Simulation summary

PET-MAD-S 1.6 (machine-learned potential) run on Mg2PbF6 [P-31m] finished: volume = 14 A^3/atom
DFT (LDA) run on PtN2 [Pa-3] finished: volume = 9 A^3/atom
DFT-PBEsol run on TaNb9 [P4/mmm], biaxially strained by +2% in the (001) plane finished: volume = 18 A^3/atom
DFT-r2SCAN run on MgMn2HgSTe3 [Pm] (remark: not the ground state) finished: volume = 31 A^3/atom
DFT-r2SCAN run on ScTi2InN [P4/mmm] finished: volume = 16 A^3/atom
DFT-PBEsol run on tetragonal InTe [I4/mcm], biaxially strained by -2.4% in the (100) plane finished: volume = 30 A^3/atom [observed: unstrained InTe (Fm-3m): volume = 29.22 Å³/atom (diffraction)]
DFT-r2SCAN run on K3TeO4F [P-43m] finished: volume = 20 A^3/atom
rev-vdW-DF2 run on HfZr3STe7 [P3m1] finished: volume = 29 A^3/atom
r²SCAN+D4 run on Al3S4 [Fd-3m] finished: volume = 18 A^3/atom
PET-MAD-S 1.6 (machine-learned potential) run on SrMoW5S8 [P1] finished: volume = 19 A^3/atom
DFT (LDA) run on NiAs-type TiS, at 3 gigapascals finished: volume = 14 A^3/atom [observed: TiS (P63/mmc) at ambient pressure: volume = 15.18 Å³/atom (diffraction)]
EAM (force field) run on Fe3CoPtNi5 [Pm] finished: volume = 11 A^3/atom
SG4 run on K3AuS2 [R32] finished: volume = 39 A^3/atom
r²SCAN+D3(BJ) run on C2H3P [Cmc2_1], at 4.5 gigapascals finished: volume = 10 A^3/atom
SG4 run on CuInNiSn2 [P3m1] finished: volume = 19 A^3/atom
DFT (LDA) run on TaTe2 [R3m], at 6 gigapascals finished: volume = 23 A^3/atom [observed: TaTe2 (C2/m) at ambient pressure: volume = 26.32 Å³/atom (diffraction)]